Calculated properties

When InVO4 (Cmcm) at ambient pressure is measured, the volume is 13.53 Å³/atom (diffraction). With DFT (PBEsol), we obtain for wolframite-type indium vanadate (P2/c) (under 3 GPa pressure) a cell volume per atom of 10.8 Å³ per atom.
With DFT (PBEsol), we obtain for Br1 Cl1 Fr1 (C2/m) a cell volume per atom of 41.8 Å³ per atom.
Calculations on Pb6SSe3Te2 (Pmm2) with SevenNet-0 (machine-learned potential) yield a cell volume per atom of 31.4 Å³ per atom.
Calculations on Bi4 S3 Te3 (Pmn2$_{1}$) with HSE06+D3(BJ) yield a cell volume per atom of 28.8 Å³ per atom.